Computed values

When Sr4NiZn3 (Pmm2) is calculated with r2SCAN meta-GGA, the V/N is 29.9 Å^3/atom.
When CaU2O6 (Immm) is calculated with r2SCAN meta-GGA, the V/N is 12.8 Å^3/atom.
We ran vdW-DF-cx on alpha-ThSi2-type LaSi$_2$ (No. 141) and found that its V/N is 21.2 Å^3/atom.
We ran r2SCAN meta-GGA on Hf$_2$Zr$_2$O (No. 64) and found that its V/N is 18.7 Å^3/atom.
Measurements on BaPbO3 (Imma) find a volume of 15.44 Å³/atom (diffraction). We ran r2SCAN meta-GGA on orthorhombic perovskite BaPbO$_3$ and found that its V/N is 15.8 Å^3/atom.
We ran r2SCAN meta-GGA on Ca$_5$Si$_2$Sb (No. 140) and found that its V/N is 27.8 Å^3/atom.
We ran r2SCAN+rVV10 on PrRhIn$_4$ (No. 63) and found that its V/N is 23.0 Å^3/atom.
When La$_2$ZnO$_4$ (No. 62) is calculated with r2SCAN meta-GGA, the V/N is 17.2 Å^3/atom.